At the r2SCAN level, orthorhombic TiFe14Ge in Cmmm shows a rigidity modulus of 73 GPa and a modulus of elasticity in tension of 190 GPa.
According to r2SCAN, the (110) surface of W11Al4 in P-1 has a specific surface energy of 3.09 J/m^2.
According to r2SCAN+U, rhombohedral Zn7Ni8TiO16 in R-3m has a mass per unit volume of 6.69 g/cm³, an E_hull (compound itself excluded from the hull) of 153 meV/atom and a N(E_F) of 0.10 per eV per atom.
At the r2SCAN+rVV10 level, the (010) facet of orthorhombic SrNb2O4 in Pbcm shows an E_vac − E_VBM of 2.52 eV.
At the r2SCAN+rVV10 level, the (10-14) facet of rhombohedral KPrTe2 in R-3m (remark: 4f levels left out) shows an E_vac − E_VBM of 4.82 eV.
At the r2SCAN level, a neutral Cu vacancy in orthorhombic LaCu4Ag in Cmmm (Cu-rich) shows a ΔE_f of 0.84 eV.
According to HSE06, tetragonal AgPN2 in I-42d has a volume of 11.0 Å3/atom.
At the PBEsol level, the (151) facet of orthorhombic Sc5Te2 in Cmcm shows a specific surface energy of 1.05 J/m^2.
According to r2SCAN, Li2SiO3 in Cmc21 has a volume of 9.8 Å3/atom. Experiment gives Li2SiO3 (Cmc21) a volume of 9.84 Å³/atom (diffraction).
At the r2SCAN level, hexagonal Nb2CoGa3 in P63/mmc shows a rigidity modulus of 105 GPa and a modulus of elasticity in tension of 262 GPa.
According to r2SCANh, cubic Cd12Zn3SnS16 in I-43m has a formation enthalpy of -0.81 eV per atom.
According to r2SCAN, MnCoB in Fmmm has a net spin moment of 0.63 μB/atom.
According to r2SCAN+rVV10, tetragonal La4Pd3SnSb8 in P-42m (no spin) has a calculated band-gap energy of 0.00 eV.
According to r2SCAN, He in an interstitial position in perovskite YRuO3 has a binding energy of a single interstitial He atom of -1.88 eV, a V(host + one He atom) − V(host) of 3.5 Å³ and a difference in total cell magnetic moment (with minus without one interstitial He atom) of 0.00 Bohr magnetons.
According to r2SCAN+rVV10, orthorhombic BaCuGa3 in Cmcm has a net spin moment of 0.00 μB/atom.
At the r2SCAN level, the (100) facet of monoclinic CdAl4O7 in C2/c shows an E_vac − E_VBM of 6.64 eV.
According to r2SCAN, orthorhombic KLaSiO4 in Pnma has a volume of 13.9 Å3/atom.
At the r2SCAN level, a neutral Ga vacancy in alpha-Ga2O3 in R-3c (Ga-rich) shows a ΔE_f of 9.68 eV.
At the the study of a defect (r2SCAN, against HSE06's band edges) level, Pd at the Ge position in α-Ge3N4 shows a ΔH_f of the defect at E_F = E_VBM + E_g/2 in its most favorable growth limit of 6.38 eV.
According to r2SCAN+U, monoclinic NiV2O6 in C2/m has an incompressibility of 64 GPa.
At the r2SCAN level, rhombohedral Hf2ZnAl3 in R-3m shows a volume of 16.7 Å3/atom.
According to r2SCAN, Li in an interstitial position in tetragonal ZnBe3O4 in I-42m (remark: with one Be atom pushed out of its site, may include the filling of a band) has a binding energy of a single interstitial Li atom of -3.33 eV and a voltage for inserting one lithium atom of -3.33 V.
At the r2SCAN level, orthorhombic Ba2TeBr2 in Pnma shows a calculated direct gap E_g^dir of 2.31 eV.
At the PBEsol level, NbMnB3 in Cmcm shows a volume of 8.7 Å3/atom.
At the r2SCAN+rVV10 level, trigonal CrTeSe in P3m1 shows a mass per unit volume of 6.14 g/cm³, an E_hull (compound itself excluded from the hull) of 75 meV/atom, an energy of cohesion of 3.50 eV per atom and a N(E_F) of 0.43 per eV per atom.
At the HSE06 level, CdI2-type VI2 in P-3m1 shows a calculated direct gap E_g^dir of 3.77 eV.
According to r2SCAN, NaCa3VN4 in P-1 has a net spin moment of 0.00 μB/atom.
At the r2SCAN level, rhombohedral BiFeO3 shows an incompressibility of 109 GPa. In experiments on it, the bulk modulus is 100 GPa (powder, synchrotron XRD in a diamond anvil cell at room temperature).
At the r2SCAN+D4 level, orthorhombic SiAs2 shows a formation enthalpy of -0.11 eV per atom. In the lab, SiAs2 (Pbam) shows a formation enthalpy of -11.1 kJ/mol (298 K, direct synthesis drop calorimetry).
According to G0W0 from r2SCAN, before the exciton, rhombohedral MgZrO3 in R-3 has a calculated G₀W₀ quasiparticle gap (excitonic effects neglected) of 7.03 eV.
At the HSE06 level, orthorhombic LiCaBi in Pnma shows a calculated direct gap E_g^dir of 1.09 eV and a calculated band gap in the presence of spin-orbit coupling of 0.51 eV.
At the r2SCAN level, the (111) facet of cubic Zr3NbO in Pm-3m shows an electron work function of 4.17 eV.